r2SCAN+U predicts that MnGaGeO5 (No. 58) has an atomic volume of 13 Å³ per atom.
r²SCAN predicts that AcPtAl intermetallic (No. 198) has an atomic volume of 26 Å³ per atom.
r2SCANh predicts that CuAu-I Ga0.5Al0.5As has an atomic volume of 23 Å³ per atom.
HSEsol gives normal spinel ZnFe2O4 an atomic volume of 10 Å³ per atom. Measurements on ZnFe2O4 (Fd-3m) find a volume of 10.74 Å³/atom (diffraction).
r2SCAN+U gives praseodymium nickel oxide (Pr2NiO4) (No. 139) an atomic volume of 13 Å³ per atom. Experiment gives Pr2NiO4 (Cmce) a volume of 13.16 Å³/atom (diffraction).
r²SCAN predicts that barium americium hafnium oxide (Ba2AmHfO6) (No. 123) has an atomic volume of 16 Å³ per atom.
r²SCAN gives yttrium indium nitride (YInN2) (No. 33) an atomic volume of 17 Å³ per atom.
r²SCAN predicts that Sr2ErBiO6 (P21/c) has an atomic volume of 15 Å³ per atom.